Computed values

| crystal | symmetry | case | method | remark | result | observed |
|---|---|---|---|---|---|---|
| ZnSnO3 | C2/m | - | PBEsol | - | lattice constant a 11.11 Å; lattice constant b 3.209 Å; cell parameter along the c axis 8.181 Å; ρ_calc 5.745 g/cc; average nearest-neighbour interatomic distance 1.977 Å; β (conventional cell) 113.0 ° | - |
| SrPbHf2O6 | Amm2 | -0.8% uniaxial strain along [010] | PBEsol | - | strain-induced change in total energy 0.742 meV per atom; longitudinal stress in uniaxial tension (+) or compression (−) -1.955 GPa | - |
| TiGe | P63/mmc | - | r2SCAN | - | ΔHf -0.49 eV atom⁻¹ | - |
| ordered Sn0.5Si0.5O2 | Pmn2_1 | (001)-plane biaxial strain: -1% | rigid-ion Morse (force field) | - | strain-induced change in total energy 2.521 meV per atom; avg. in-plane stress (+ = tension) -4.051 GPa | - |
| Si2CGe | P3m1 | (0001)-plane biaxial strain: +3% | r2SCAN | - | mean density of states in a window of roughly ±0.4 eV centred on EF 0.129 states/eV per atom | - |
| titania | P3_121 | [11-20] axis strained by +1%, remaining dimensions unchanged | GFN1-xTB (tight binding) | - | electron band mass 2.01 m0 | unstrained TiO2 (anatase, I41/amd): electron mass = 1 m_e (approximate) |
| Mo6PtAl | Pm-3 | - | PBEsol | without LO-TO splitting | highest optical phonon frequency at Γ 337 1/cm | - |
| ordered Si0.5Ge0.25Sn0.25 | P3m1 | - | SCAN | - | mean density of states in a window of roughly ±0.2 eV centred on EF 0.016 states/eV per atom | - |
| KCuH2Te2 | Pm | - | LDA+U | - | calculated band gap Eg 0.96 eV | - |
| ordered CsPbCl1.5Br1.5 | P-4m2 | - | r2SCAN | - | calculated band gap Eg 2.09 eV | CsPbCl1.5Br1.5 (alloy, Pnma): band gap = 2.72 eV |
| potassium tantalum oxide (K3TaO8) | I-42m | - | HSE06@PBE | - | calculated band gap Eg 5.60 eV | - |
| ordered Na0.75Li0.25NbO3 | C2 | (001)-plane biaxial strain: +1.5% | r2SCAN | - | largest O–ligand distance in the first coordination shell 2.287 Å; strain perpendicular to the (001) plane -0.448 % | - |
| tin cadmium selenide (SnCdSe2) | - | 2D slab | PBE | - | calculated band gap Eg 1.46 eV | - |
| 2H-elemental silver | - | +1.5% biaxial (0001) strain at constant perpendicular cell length | SCC-DFTB (tight binding) | - | wavenumber of the lowest-lying optical phonon at the Brillouin zone centre (negative if imaginary) 40.78 1/cm | - |
| aluminum monoxycarbide | P-6m2 | - | SevenNet-0 (machine-learned potential) | - | wavenumber of the lowest-lying optical phonon at the Brillouin zone centre (negative if imaginary) 280.8 1/cm | - |
| ordered TiTa0.5Nb0.5N2 | P2/m | external pressure of 4 GPa | PBE | - | calculated band gap Eg 0.00 eV | - |
| ordered GaP0.5Sb0.5 | P-4m2 | - | r2SCAN | - | GH 43.13 GPa; VRH Young's modulus 106.9 GPa; elastic stiffness constant C11 134.0 GPa; elastic stiffness constant C12 23.04 GPa; elastic stiffness constant C13 47.49 GPa | - |
| HfP2S6 | Fdd2 | +1% biaxial strain in the (001) plane, other dimensions held | TPSS | - | calculated band gap Eg 2.48 eV | - |
| HfSeTe | P3m1 | - | r2SCAN+rVV10 | - | mean density of states in a window of roughly ±0.2 eV centred on EF 0.144 states/eV per atom | - |
| hexagonal perovskite rubidium nickel chloride | - | - | PBE0 | - | calculated band gap Eg 4.77 eV | - |
| indium sesquioxide | P3_121 | +1% biaxial (11-20) strain at constant perpendicular cell length | PBE0@PBE | - | calculated band gap Eg 1.91 eV | unstrained In2O3 (bixbyite, Ia-3): band gap = 2.7 eV (indirect, from optical absorption, approximate) |
| silver sodium sulfide (AgNaS) | Cmcm | - | PBEsol | - | orientationally averaged effective hole mass (harmonic average) 0.461 m0 | - |
| rock-salt HgTe | Fm-3m | started as P3121 | rSCAN | doubtful: the cell's symmetry or starting geometry may have kept it from a lower structure | ΔHf -0.05 eV atom⁻¹ | HgTe (F-43m): formation enthalpy = -33.9 kJ/mol (298 K) |
| AlBP2 | P-3m1 | in the unit cell of AlBAs2 | LDA | - | mean density of states in a window of roughly ±0.2 eV centred on EF 0.343 states/eV per atom | - |